First-principles data

Crystal, Space group, Case, Functional, Average volume per atom [Å3/atom], observed
Li25Zr12CN23, P1, -, r²SCAN, 10, -
Gd3SbO7, Cmcm, -, r²SCAN, 14, -
Ni4Ga3Si, R3, -, r²SCAN, 12, -
Ra2CdO3, Pnma, -, r2SCAN+rVV10, 19, -
NiBi, Cmcm, -, r²SCAN, 19, -
CaCo7Si3, I4/mmm, -, r²SCAN, 13, -
EuBi6Ge5Te15, P31m, -, r2SCAN+rVV10, 32, -
AgSbO3, P23, no spin, r²SCAN, 14, "AgSbO3 (Fd-3m): volume = 13.44 Å³/atom (298 K, diffraction)"